## Ti2NbVN4 (titanium niobium vanadium nitride) (space group Pmmm, orthorhombic)
MS2 results
DOS near E_F (about ±0.2 eV): 0.552 states/eV per atom

## hcp Pd
GFN1-xTB (tight binding) results
mean atomic volume: 16 Å³ per atom
measured: Pd (Fm-3m): volume = 14.75 Å³/atom (diffraction)

## NaNbS2 (sodium niobium sulfide) (space group P63/mmc, hexagonal)
PBEsol results
lowest optical-branch frequency at the BZ center (negative for an imaginary mode): 54.44 cm^-1
average electronic part of the relative permittivity: 11.14

## LaZrNO2 (space group Pmma)
PBEsol results
remark: doubtful: it includes the strain energy of another functional's geometry
formation enthalpy: -2.7 eV per atom